CdTeMoO6 in No. 113, under biaxial strain of -1.5% in the (001) plane; rev-vdW-DF2; atomic volume 14 Å³ per atom [observed: unstrained CdTeMoO6 (P-421m): volume 14.05 Å³/atom (diffraction)]